{"compound": "Ca3Pb", "space_group": "#221", "method": "PET-OMAD-S (machine-learned potential)", "V/N [Å3/atom]": 31.2}
{"compound": "ZrPtS2Se2", "space_group": "C2/m", "system": "-1% biaxial strain in the (100) plane", "method": "CHGNet 0.3.0+D3(BJ) (machine-learned potential)", "strain energy per atom [meV per atom]": 0.887, "mean in-plane stress σ_∥ (positive = tensile) [GPa]": -0.769}
{"compound": "In3AlP4", "space_group": "P-4m2", "method": "PET-OMAD-S+D3(BJ) (machine-learned potential)", "B_0 [GPa]": 74}
{"compound": "scheelite-type strontium molybdate(VI)", "space_group": "#88", "system": "uniaxial strain ∥ [001]: +1%", "method": "DFT-PBE", "strain energy per atom [meV per atom]": 0.189, "σ_uniaxial (tensile > 0) [GPa]": 0.720}
{"compound": "HfSnO4", "space_group": "Cmmm", "method": "DFT-PBE", "static k value": 17.9}
{"compound": "CuGeAlAs2", "space_group": "Pmmm", "method": "SevenNet-l3i5 (machine-learned potential)", "V/N [Å3/atom]": 20.7}
{"compound": "spinel Ni3O4", "method": "DFT-PBE", "V/N [Å3/atom]": 9.6}
{"compound": "MgLa4Ni", "space_group": "F-43m", "method": "DFT-PBE", "maximum atom-resolved spin moment [Bohr magnetons]": 0.000}
{"compound": "cubic SrTiO3", "space_group": "Pm-3m", "measured": "band gap 3.2 eV (powder, photoelectrochemical photocurrent spectrum)", "method": "GW (G0W0@PBEsol)", "computed band gap [eV]": 3.26}
{"compound": "SiGe", "space_group": "P21/m", "system": "+2.4% biaxial strain in the (001) plane", "measured": "Si0.5Ge0.5 (diamond-type random alloy, Fd-3m): highest zone-centre phonon 490 cm⁻¹ (film, 300 K, Raman scattering)", "method": "GFN1-xTB (tight binding)", "remark": "without LO-TO splitting", "top zone-centre optical mode [cm-1]": 398}
{"compound": "PF4Br", "space_group": "#129", "method": "HSE06@PBE", "computed minimum vertical band gap [eV]": 3.777}
{"compound": "BaSrPdO3", "space_group": "Imm2", "method": "DFT-PBE", "average electron effective mass [m_e]": 0.45}
{"compound": "Sc3In2N5", "space_group": "#139", "method": "DFT (r2SCAN)", "wavenumber of the lowest-lying optical phonon at the Brillouin zone centre (negative if imaginary) [cm-1]": 99.68}
{"compound": "PbSrZr2O6", "space_group": "#8", "method": "MACE-MPA-0 (machine-learned potential)", "B_0 [GPa]": 125}
{"compound": "CrTiHfN3", "space_group": "#107", "system": "shear strain of +6.75% between the [110] and [001] directions", "method": "DFT-PBE", "magnetic moment per atom [μ_B/atom]": 0.33}
{"compound": "6H-carborundum", "space_group": "#186", "system": "initial symmetry P63mc, configuration 2", "measured": "volume 10.36 Å³/atom (6-layer polytype, diffraction)", "method": "DFT (LDA)", "V/N [Å3/atom]": 10.2}
{"compound": "CoZnSiO4", "space_group": "Imma", "system": "+2% biaxial strain in the (100) plane", "method": "DFT-PBEsol", "maximum atom-resolved spin moment [Bohr magnetons]": 2.499, "strain energy per atom [meV per atom]": 8.330, "mean in-plane stress σ_∥ (positive = tensile) [GPa]": 6.864}
{"compound": "LaCu3Pt2", "space_group": "P6/mmm", "system": "-0.8% uniaxial strain along [1-100]", "method": "DFT-PBEsol", "N(E) within ~0.2 eV of E_F [states/eV per atom]": 0.271, "strain energy per atom [meV per atom]": 0.521, "σ_uniaxial (tensile > 0) [GPa]": -1.208}
{"compound": "diamond (carbon)", "system": "uniaxial strain ∥ [110]: -0.5%", "measured": "unstrained C (diamond, Fd-3m): highest zone-centre phonon 1332 cm⁻¹ (single crystal, Raman)", "method": "DFT-PBEsol", "remark": "without LO-TO splitting", "top zone-centre optical mode [cm-1]": 1319}
{"compound": "Sr2TiZrO6", "space_group": "#123", "method": "DFT-PBE", "mass per unit volume [g/cm³]": 5.063, "average nearest-neighbour interatomic distance [Å]": 2.157, "unit-cell parameter a [Å]": 4.079, "lattice parameter c [Å]": 8.088, "average distance from the Ti site to its 6 nearest neighbors [Å]": 2.002}
{"compound": "PbV2P4O14", "space_group": "#2", "method": "PBE+U", "maximum atom-resolved spin moment [Bohr magnetons]": 1.910}
{"compound": "Al4P3As", "space_group": "#166", "method": "SevenNet-0 (machine-learned potential)", "B_0 [GPa]": 114}
{"compound": "Na5CoSO2", "space_group": "#123", "measured": "volume 18.92 Å³/atom (diffraction)", "method": "MACE-MPA-0 (machine-learned potential)", "V/N [Å3/atom]": 19.5}
{"compound": "LaBiAl2O6", "space_group": "Fm-3m", "method": "DFT (r2SCAN)", "remark": "doubtful", "hole effective mass (harmonic mean over directions) [m_e]": 1.269}
{"compound": "NbSeTe", "space_group": "P3m1", "system": "-2.4% biaxial strain in the (0001) plane", "method": "PBE+D3(BJ)", "N(E) within ~0.4 eV of E_F [states/eV per atom]": 0.782, "strain energy per atom [meV per atom]": 14.26, "mean in-plane stress σ_∥ (positive = tensile) [GPa]": -4.041}
{"compound": "Zr2NbMoC4", "space_group": "R3m", "method": "DFT-PBE", "V/N [Å3/atom]": 11.9}
{"compound": "GeBiSbSe4", "space_group": "I-4m2", "method": "DFT (LDA)", "wavenumber of the lowest-lying optical phonon at the Brillouin zone centre (negative if imaginary) [cm-1]": -125.4}
{"compound": "SiWS5", "space_group": "#107", "method": "DFT-PBEsol", "V/N [Å3/atom]": 28.6}
{"compound": "HfZr2CN2", "space_group": "#5", "system": "C2-ordered, unlike-pair fraction 56%", "method": "DFT-PBE", "mass per unit volume [g/cm³]": 9.025, "average nearest-neighbour interatomic distance [Å]": 2.286, "unit-cell parameter a [Å]": 5.650, "lattice constant b [Å]": 9.801, "lattice parameter c [Å]": 5.646, "interaxial angle β in the conventional cell [°]": 109.3}
{"compound": "PdNiSi2", "space_group": "#11", "system": "+1.5% (001) biaxial strain", "method": "DFT-PBEsol", "V/N [Å3/atom]": 13.5}
{"compound": "MgSn2ZnO4", "space_group": "P4mm", "method": "PBE0@PBE", "computed minimum vertical band gap [eV]": 2.738}
{"compound": "SnGeSi", "space_group": "#44", "system": "-1.6% (100) biaxial strain", "method": "DFT-PBEsol", "V/N [Å3/atom]": 24.7}